| crystal | space group | case | experimental value | functional | remark | result |
|---|---|---|---|---|---|---|
| Zr$_2$Se$_3$S | - | 2D sheet | - | LAK | - | ionization energy 6.15 eV |
| InGaSe$_2$ | - | 2D sheet, on the lattice of InGaS2 | - | PBE0@PBE | - | calculated band gap 3.15 eV |
| RuTaO$_4$ | Cmmm, orthorhombic | - | - | PET-OMat-S (machine-learned potential) | - | lowest optical phonon at the zone centre (negative if imaginary) 33.30 cm⁻¹ |
| Pb$_2$ZrRuO$_6$ | I4mm, tetragonal | - | - | MACE-MPA-0 (machine-learned potential) | - | formation energy -1.85 eV per atom |
| Ta$_2$ZrSi$_6$ | C222, orthorhombic | - | - | TPSS | - | density of states within about 0.2 eV of the Fermi level 0.214 states/eV per atom |
| Ni4N | P-43m | - | - | DFT-PBE | - | density of states within about 0.2 eV of the Fermi level 0.932 states/eV per atom |
| La3Sc | Imm2 | -2.4% uniaxial strain along [010] | - | DFT-PBEsol | doubtful: the average over energy may be far from the value at the Fermi level itself, and can even change the other way | density of states within about 0.2 eV of the Fermi level 1.724 states/eV per atom |
| scheelite-type SmAsO$_4$ | - | -1.2% uniaxial strain along [100] | - | DFT-PBEsol | - | volume 12.2 Å³ per atom |
| ε-NbN | P6$_3$/mmc, hexagonal | started as P63/mmc (form 1) | NbN (phase not stated): formation enthalpy -236.4 kJ/mol, or -1.225 eV/atom (298.15 K) | MACE-MPA-0 (machine-learned potential) | - | formation energy -1.00 eV per atom |
| Al$_3$GaS$_6$ | R3, rhombohedral | +0.75% uniaxial strain along [0001] | - | HSE06@PBE | - | calculated band gap 2.68 eV |
| Fe$_2$CoNi | P2/m, monoclinic | - | - | DFT-PBEsol | - | lattice constant a 2.411 Å; lattice constant b 3.932 Å; lattice constant c 4.658 Å; density 8.751 g/cm³; mean distance to the nearest neighbour 2.401 Å; β of the conventional cell 99.79 ° |
| Ge$_2$Ga$_2$O$_5$ | P$\bar{3}$m1, trigonal | - | - | rev-vdW-DF2 | - | calculated smallest direct gap 0.969 eV |
| K$_2$MgGeO$_4$ | F$\bar{4}$3m, cubic | - | - | HSE06@PBE | - | calculated band gap 4.04 eV |
| Ta$_2$O$_5$ | Pbam, orthorhombic | - | Ta2O5 (Amm2): band gap 4.0 eV (powder, diffuse reflectance) | HSE06@PBE | - | calculated smallest direct gap 4.758 eV |
| zinc-blende GaSb | - | -4.5% biaxial strain in the (111) plane | - | PBE+D4 | - | volume 27.0 Å³ per atom |
| VNbO$_4$ | Cmmm, orthorhombic | - | - | DFT-PBEsol | - | lattice constant a 6.568 Å; lattice constant b 6.659 Å; lattice constant c 2.955 Å; density 5.340 g/cm³; mean distance to the nearest neighbour 1.972 Å |